Computed values

Q: What does DFT (r2SCAN) give for KHo2CuSe4 (Cmcm)?
A: The mass density is 6.16 g cm⁻³ and the energy relative to competing phases is -13 meV atom⁻¹.

Q: What does an estimate of Ce³⁺'s light (r²SCAN+U ΔSCF and a learned potential's force constants) give for Al₂CaSe₄ (Cccm, no. 66)?
A: The estimated ΔE_Stokes(Ce³⁺) is 0.07 eV and the est. emission FWHM per band (Ce³⁺ doublet, 300 K) is 100 meV.

Q: What does DFT (r2SCAN) give for Rh₅V₂Ge (Cmmm, no. 65)?
A: The bulk modulus K is 239 GPa.

Q: What does DFT (r2SCAN) give for 3R-copper gallium oxide?
A: The shear modulus μ is 66 GPa and the tensile modulus is 177 GPa.

Task: estimate the DFT (r2SCAN) result for Zn15FeHf16O48 (P1).
Answer: atomic volume 12 Å3/atom

Q: What does hybrid DFT (HSE06) give for 1:2 ordered perovskite barium calcium tantalate?
A: The magnetic moment is 0.0 μ_B/atom.

Task: estimate the DFT (r2SCAN) result for the (303̄4) surface of Mg₃Nd₅Ca (P6₃/mcm, no. 193).
Answer: E_vac − EF 3.1 eV

Task: estimate the r²SCAN+D4 result for trigonal hafnium molybdate (P3̄1c, no. 163).
Answer: atomic volume 16 Å3/atom